DFT results

HSE06 on r²SCAN+rVV10 geometries gives GaN (wurtzite), Sc content 50% of cation sites (stress-free, one quasi-random Ga24Sc24N48 cell, uniform polarization reversal through the layered hexagonal structure) (remark: not checked against measurements) a transition-state energy for polarization switching, relative to the initial polar state of 87.9 meV per formula unit.
r²SCAN+rVV10 gives MoCl5 adsorbed on a full inhibitor layer of tris(dimethylamino)(methyl)silane (bound by SiMe(NMe2)3 → SiC5H15N2* + C2H6N*; 1.3 per nm²) on pristine W(110) (1.48 nm² cell) (remark: the inhibitors move aside, over an unknown barrier) a d(Cl_ads–W_surf), shortest of 2.45 angstrom, a d(Mo_ads–W_surf), shortest of 2.59 angstrom, a height of the precursor's Mo relative to the undisturbed layer's topmost non-H atom of -1.7 angstrom and a sum of the Bader net atomic charges over the adsorbed molecule of -2.07 e.
B2GP-PLYP-D3(BJ)//ωB97X-D3(BJ) predicts that the gas-phase dissociative ionization e⁻ + GeMe2F → GeMeF⁺ + CH3 + 2 e⁻ (remark: not checked against measurements) has a thermodynamic threshold (T = 0 K) of 10.61 eV.
r²SCAN on r²SCAN+rVV10 geometries predicts that the reaction Si-C + H2O → Si-OH + H-C of one molecule with one Si-C bond in amorphous SiOCN with 11% H (modelled as Si40O40N18C10H14) (at one 1.88 Å bond picked as typical, with the attacked Si bonded to 2 O, 1 N and 1 C, and the leaving C to 4 Si at angles of 105°, 111° and 122° to the bond) (remark: not checked against measurements; the glass is a bond-switching model) has an initial-state energy (molecule next to the bond) referenced to the free gas and the bare glass of -0.21 eV.
HSE06 on r²SCAN geometries gives an O atom (bonded to 1 In and 2 Ga; 2.74 Å from the defect) at an O vacancy holding two H (charge 0; as two H on metals; the missing O was bonded to 1 Ga and 2 Zn; nearest metals Ga at 1.8 Å, Zn at 2.0 Å, Zn at 2.8 Å, In at 2.9 Å and Ga at 3.7 Å) in a-InGaZnO4 at a low density of 4.75 g/cm³ (remark: such values missed their lab check; a learned potential made the glass) a ¹⁷O NMR quadrupolar coupling parameter C_Q of 4.70 MHz.
HSE06 (partly with r²SCAN force constants) + T-matrix and Boltzmann transport gives Ti on B's site in cubic BAs (F-43m) (neutral, 1 unpaired electron, Ti relaxed off the site, like an interstitial beside a vacancy, 1e20 defects/cm³, 300 K, relaxation-time approximation) (remark: the same calculation in r2SCAN missed its lab check; leaves out scattering by the defect's spin or reorientation; rough, as its electronic state depends on the k-points) a phonon frequency at 50% thermal conductivity accumulation of 1.1 THz and a phonon MFP Λ at κ_cum/κL = 50% of 2500 nm.
RPBE on rescaled PBEsol geometries gives the (301) surface of AlNi (Pm-3m) (unreconstructed, vicinal to Al-ended (100), lowest-energy edge termination in PBEsol at midway chemical potentials, whose least coordinated atom is Al with 8 neighbours, with 0.5 fewer Al atoms per period than the crystal and its terraces would have) (remark: not checked against measurements) a work function of 4.1 eV. As measured, AlNi (CsCl structure (B2), Pm-3m) has a work function of 4.81 eV ((110) face, photoemission low-energy cutoff).
TASK on r²SCAN geometries gives 3C-SiC:Te (F-43m, [Te] = 1.8×10²¹ cm⁻³, 3.7% of Si sites) (periodic array of neutral dopants, at the undoped r2SCAN lattice, site symmetry -43m, no spin-orbit coupling) (remark: not checked against measurements; another form is close in energy, and other methods may prefer it) a ΔEV on doping (host-core aligned) of -0.122 eV, a fraction of spectral weight preserved at the valence band edge of 98 %, a Te character of the VBM of 0.8 %, a shift of the conduction band minimum on doping, referenced to the host atomic cores of -0.326 eV, a Bloch character retained by the conduction band edge of 97 % and a fraction of the conduction band edge state on tellurium of 14 %.
ωB97M-V/SMD//B3LYP-D4 predicts that the cleavage of the Ge–O bond by HF in water for the GeCl3-OGeH3 cluster model of GeO2 (3 further explicit waters, etchant at 1 mol/L, associative path) (remark: this method missed its lab check; the change with temperature is unreliable) has a Gibbs free energy of activation ΔG‡ at 80 °C for the greatest climb from the reactants or any previously reached minimum of 54.4 kJ mol⁻¹ and a log10(k_Eyring/s⁻¹) per bond at 80 °C with 1 mol/L etchant of 4.8.
HISS predicts that an O vacancy near the interface of Hf0.5Zr0.5O2/SiO2 on the Si(001) substrate (4.7 Å into the amorphous Hf0.5Zr0.5O2 from interface 3, the second interface of SiO2 with Hf0.5Zr0.5O2, at a site bonded to 2 Hf + 1 Zr) (remark: one site in one model; a metastable level in HSE06; the glass itself may hold the carrier; includes a wider rearrangement of the stack; not converged with the cell's size; the same calculation in HSE06 missed its lab check) has an energy of the +1/0 charge transition level above the valence-band maximum of silicon of 0.85 eV.
LAK on r²SCAN geometries gives an O atom (bonded to 4 In; 2.68 Å from the defect) at interstitial H (charge -1; as H on metal; nearest metals In at 1.8 Å, In at 2.3 Å, In at 2.5 Å, In at 2.5 Å and In at 3.2 Å) in amorphous In2O3 (remark: such values missed their lab check; a learned potential made the glass; usually not the lowest form at this charge) a ¹⁷O NMR quadrupolar coupling parameter C_Q of -1.58 MHz.
ωB97M-V/SMD//B3LYP-D4 gives the wet-etch step in which aqueous H2O2 breaks the V-O bond of the V2O5 cluster model VO(OH)2-OVO(OH)2 while keeping its own O-O bond (3 further explicit waters, etchant at 1 mol/L, a path on which the metal first binds the new group) (remark: this method missed its lab check; in ωB97M-V/SMD it lies below a neighboring minimum, so is no barrier from that side; includes the metal's uptake of water; the metal may hold too few waters; forms with a further bridge, which can be much lower, were left out) a G(TS2) − G(separated reactants) for H transfer at 25 °C of 37.8 kJ mol⁻¹.
ωB97M(2)//PBE0-D3(BJ) gives the gas-phase reaction AlH2(iBu) → AlH + isobutane (remark: not checked against measurements) an enthalpy change of the reaction at 298 K of 101.7 kJ mol⁻¹.
rev-vdW-DF2 + harmonic transition-state theory predicts that N diffusion into the Cu(111) surface (2.0 N atoms/nm², from its most stable site up to 2.15 Å deep to that 2.15 to 4.3 Å deep) has a log₁₀(k/s⁻¹) at 200 °C of -5.0, a log₁₀(k/s⁻¹) at 300 °C of -1.9 and a log₁₀(k/s⁻¹) at 400 °C of 0.3.
RPBE gives a Cu monomer on Ru(0001) (remark: the same calculation in r2SCAN+rVV10 missed its lab check on barriers) a surface migration energy by the hopping mechanism, easiest direction of 0.101 eV.
HISS predicts that interstitial carbon near the 4H-SiC(11-20)/SiO2 interface (4.7 Å into the amorphous SiO2 from interface 1, bonded to 2 O + 1 Si at charge +2, bonded to 1 O + 2 Si at charge -2) (remark: one site in one model; includes a wider rearrangement of the stack; not converged with the cell's size; the same calculation in HSE06 missed its lab check) has a +2/0 CTL referenced to the 4H-SiC VBM of 1.82 eV and a 0/-1 CTL referenced to the 4H-SiC VBM of 2.71 eV.
HSE06 gives ZnHf2 (I4/mmm) (r2SCAN structure) a (ρ₀λ)_a, constant mean free path of 10.8 ×10⁻¹⁶ Ω m², a product of bulk resistivity and electron mean free path for current along c, with constant mean free path of 22.6 ×10⁻¹⁶ Ω m² and a ρ×λ figure of merit (constant mean free path, from the isotropic average of the conductivity tensor) of 13.1 ×10⁻¹⁶ Ω m².
r²SCAN+rVV10 predicts that cerium-doped ZrO2 in the polar Pca2_1 phase, Ce on 6.25% of cation sites ((001) film at 0% biaxial strain, one quasi-random Zr30Ce2O64 cell) has a ⟨Z*⟩ of Ce of 5.54 e, a ⟨Z*⟩ of Zr of 5.41 e and a ⟨Z*⟩ of O of -2.71 e.
r²SCAN+rVV10 gives polar orthorhombic (Pca21) Hf0.5Zr0.5O2 ((001) film at -3% biaxial strain, one quasi-random Hf16Zr16O64 cell) (remark: not checked against measurements) a computed band gap of 4.5 eV.
optB88-vdW//rev-vdW-DF2 predicts that the reaction SiHOH* → OH* + SiH* on Mo(110) (remark: the same calculation in rev-vdW-DF2 missed its lab check) has a forward barrier Ea,fwd, referenced to the adsorbed reactant of 0.58 eV.
transition-state theory on optB88-vdW//r²SCAN+rVV10 gives the reaction Ru(acac)2(CO)2 → Ru(acac)2(CO)* + CO (Ru(acac)2(CO)2 = bis(acetylacetonato)dicarbonylruthenium) at a full inhibitor layer of (dimethylamino)trimethylsilane (bound by SiMe3(NMe2) + H* → SiC3H9* + C2H7N; 2.8 per nm²), less one molecule per cell, on amorphous SiO2 surface bearing 4.1 OH groups per nm² (1.45 nm² cell, gas at 10 Pa) (remark: not checked against measurements; an unconfirmed saddle; crowded by its periodic images; one patch of a glass that a learned potential made; the slab has a lower form; with estimated vibrations) a common logarithm of the forward reaction rate coefficient (per second, from the adsorbed state) at 250 °C of -7.5.
CCSD(T)//ωB97X-D3(BJ) predicts that the gas-phase dissociative electron attachment e⁻ + SiMe3(NHMe) → SiMe2(NHMe)⁻ + CH3 (remark: not checked against measurements) has a thermodynamic threshold (T = 0 K) of 3.06 eV.
transition-state theory with Eckart tunneling on PW6B95-D3(BJ)//ωB97X-D3(BJ) predicts that the exchange reaction WF6(g) + Al(N(CH3)2)3(g) → W(N(CH3)2)F5(g) + Al(N(CH3)2)2F(g) (remark: not checked against measurements; overstated, as the saddle lies below the reactants) has a log10 k at 100 °C (high-pressure limit, k in cm³ molecule⁻¹ s⁻¹) of -13.5, a log10 k at 200 °C (high-pressure limit, k in cm³ molecule⁻¹ s⁻¹) of -13.8, a log10 k at 300 °C (high-pressure limit, k in cm³ molecule⁻¹ s⁻¹) of -14.0 and a log10 k at 400 °C (high-pressure limit, k in cm³ molecule⁻¹ s⁻¹) of -14.1.
TASK predicts that Rh3LaSi2 (P6/mmm) (remark: not checked against measurements; the lattice has imaginary phonons at 295 K in one or more functionals) has an AFS (sum of spin-up and spin-down) of 17.1 Å⁻², an average Fermi velocity of 8.79 ×10⁵ m/s and a DOS at EF of 0.217 states/(eV atom).
ωB97M-V/SMD//B3LYP-D4 gives the conversion of H2O2 and Si(OH)(PH2)(SiH3)2 to H2O and Si(OH)(PH2)(SiH3)(OSiH3) in an aqueous medium (undissociated molecules at 1 mol/L in pure water, no explicit solvent) (remark: checked against only a few measurements) a reaction Gibbs energy ΔrG at 25 °C of -525.3 kJ mol⁻¹ and a ΔE_rxn (electronic) of -541.1 kJ mol⁻¹.
rev-vdW-DF2//r²SCAN+rVV10 predicts that the reaction CoCp2 → C10H9Co* + H* (by C-H scission; CoCp2 = bis(cyclopentadienyl)cobalt) at a full inhibitor layer of acetylacetone (enol) (bound by Hacac → C5H7O2* + ½ H2; 2.7 per nm²), less one molecule per cell, on pristine Co(0001) (1.47 nm² cell) (remark: not checked against measurements; its electronic state is in doubt) has a transition-state level, with the zero of energy at the separated reactants of -0.67 eV, an Ea from the adsorbed state of 0.52 eV, an inhibitor-induced shift in transition-state energy (inhibited minus uninhibited surface, each at its best site) of 0.38 eV and a ΔE_rxn (separated reactants → adsorbed products) of -1.28 eV.
GGA-PBEsol gives Hf solute substituting for Ta at the edge dislocation with Burgers vector 1/2⟨111⟩ in Ta (Im-3m) (Burgers vector 1/2⟨111⟩, line along ⟨112⟩, glide plane (110), one defect per 8.0 Å of line) (remark: the same calculation in r2SCAN missed its lab check) an Eb to the dislocation, positive if attractive of 0.52 eV.
DD-PBE0 on HSE06 geometries predicts that B on Ge's site next to interstitial H in zinc-blende SiGe (F-43m) (an ordered alloy, charge -1, spin 1/2, about C3v symmetry, nucleus: Si with 4 Ge at 2.40 to 2.41 Å, 6.79 Å from the atom with the most spin, mean of 3 alike) (remark: this charge is never the stable one; probably depends on the cell's size; rough, as it's sensitive to the k-mesh; the isotropic part lacks core polarization) has an A_iso(²⁹Si) of -10.1 MHz and a ²⁹Si anisotropic hyperfine parameter b (with A∥ = a + 2b) of -0.03 MHz.
r²SCAN predicts that the Zn(Ta) defect in TaSi2 (P6222) (remark: not checked against measurements) has a Zn impurity formation energy, referenced to bulk Zn and bulk Ta of 3.88 eV.
LC-ωPBE-D3(BJ)/SMD//B3LYP-D4 gives the reaction in water with H2O2 and Ti(OH)3(OSi(OH)3) as reactants and Ti(OH)3(OOH) and Si(OH)4 as products (undissociated molecules at 1 mol/L in pure water, no explicit solvent) (remark: checked against only a few measurements) a reaction Gibbs energy ΔrG at 25 °C of 7.5 kJ mol⁻¹.
r²SCAN gives the Se(C) defect in 4H-SiC (on the hexagonal site of C, net spin 1 μB at charge +1 and 0 μB at charge 0) (remark: such energies were too low in their lab check) an optical ionization energy (vertical) for electron detrapping from charge 0 of 0.76 eV and an Eem for hole capture at q = 0 (vertical, if radiative) of 1.85 eV.
r²SCAN predicts that MoSi2 (I4/mmm) (C11b structure, in biaxial tension in (001), equal strains in the plane, free along its normal) has a true stress averaged over the two in-plane directions at ε_biax = 0.8% of 3.86 GPa, a true stress averaged over the two in-plane directions at ε_biax = 2% of 9.18 GPa, a true stress averaged over the two in-plane directions at ε_biax = 4% of 16.8 GPa, a true stress averaged over the two in-plane directions at ε_biax = 6% of 22.9 GPa, a true stress averaged over the two in-plane directions at ε_biax = 8% of 27.7 GPa and a true stress averaged over the two in-plane directions at ε_biax = 10% of 31.2 GPa.